r2SCAN+rVV10 gives GeTe3Tl2 (space group P21/c, #14) a calculated density of 7.38 g/cc, an energy above the convex hull of competing phases of -11 meV/atom and a cohesive energy of the solid of 2.96 eV atom⁻¹. Measurements on GeTe3Tl2 (orthorhombic) find a density of 7.61 g/cm³ (single crystal, calculated from lattice parameters, X-ray).
vdW-DF3-opt2 predicts that Hg2HfI6 (space group R-3) has an average volume per atom of 37.2 Å3/atom.
r2SCAN+rVV10 predicts that Tl2HgTe2 (space group I-42d) has an average volume per atom of 34.7 Å3/atom.
DFT-r2SCAN predicts that CuNa2O12P4 (space group C2/c, #15) has an average volume per atom of 12.8 Å3/atom. Experiment gives it a volume of 12.63 Å³/atom (diffraction).
DFT-PBE gives Li10Mn2O7 (space group C2, #5) a calculated density of 2.74 g/cc, an energy above the convex hull of competing phases of 46 meV/atom and a cohesive energy of the solid of 4.16 eV atom⁻¹.
r2SCAN+rVV10 predicts that Hg3I3P (space group Pm, #6) has a magnetization M of 0.00 μB per atom.
r2SCAN+rVV10 gives CuCoTe4 (space group P21/c) a ΔH_f of -0.10 eV atom⁻¹.
DFT-r2SCAN predicts that HfO2 (space group Pmn21, #31) has a calculated density of 10.50 g/cc, an energy above the convex hull of competing phases of 42 meV/atom and a cohesive energy of the solid of 7.81 eV atom⁻¹. Experimentally, HfO2 (phase not stated) has a density of 10.108 g/cm³ (X-ray diffraction) and a cohesive energy of 7.98 eV per atom (atomization enthalpy at 298 K, from measured heats, thermochemical cycle).
DFT-HSE06 predicts that TlCuS (space group P213) has a calculated smallest valence-to-conduction band separation at the same k-point of 1.93 eV and a bandgap calculated with spin–orbit coupling (SOC) of 1.51 eV.
r2SCAN+U predicts that ordered RaW0.5Mo0.5O3 (space group I4/mmm, #139) has an average volume per atom of 14.3 Å3/atom.
DFT-r2SCAN predicts that Al2N2O2Si (space group Pm, #6) has a magnetization M of 0.00 μB per atom.
DFT-HSE06 predicts that Hf4La2O11 (space group Cm, #8) has a calculated energy gap of 5.73 eV.
r2SCAN+rVV10 predicts that Ag3AuTe2 (space group P-1) has a calculated density of 9.13 g/cc, an energy above the convex hull of competing phases of 30 meV/atom and a cohesive energy of the solid of 3.10 eV atom⁻¹. Measurements on Ag3AuTe2 (petzite, I4132) find a density of 9.214 g/cm³ (298 K, X-ray density).
DFT-r2SCAN predicts that MnNiO2 (space group Fd-3m, #227) has a magnetization M of 0.00 μB per atom.
DFT-r2SCAN predicts that IrMgO6Sr2 (space group I4/m, #87) has a calculated density of 6.60 g/cc and a cohesive energy of the solid of 5.27 eV atom⁻¹.
r2SCAN+rVV10 predicts that FeGa4N5 (space group C2, #5) has a magnetization M of 0.00 μB per atom.
PBEsol+DMFT at 600 K gives K6TcAs4 (space group P63mc) (double counting: following, kelvin: 600) a magnetic-ion share of the DOS at whichever edge of that gap has the smaller share of 0.0 %.
DFT-PBE predicts that Au7Rb4Sn2 (space group R-3m, #166) has a magnetization M of 0.00 μB per atom.
DFT-HSE06 predicts that ordered Na0.5Li0.5LuO2 (space group R-3m, #166) has a ΔH_f of -2.91 eV atom⁻¹.
r2SCAN+rVV10 gives TlVCl2F (space group Cmcm) an average volume per atom of 21.6 Å3/atom.
DFT-r2SCAN gives Co2Si7Y3 (space group Amm2, #38) a magnetization M of 0.00 μB per atom.
r2SCAN linear response, mean field gives Co2SnSe3S (space group Cm) (transition: Néel) a molecular-field Néel point from a linear-response calculation of 470 K.
r2SCAN+rVV10 gives FNTi (space group Pmmn, #59) a ΔH_f of -2.52 eV atom⁻¹.
DFT-r2SCAN predicts that ordered K0.4Na0.6CdOF (space group Pmm2, #25) has a ΔH_f of -2.02 eV atom⁻¹.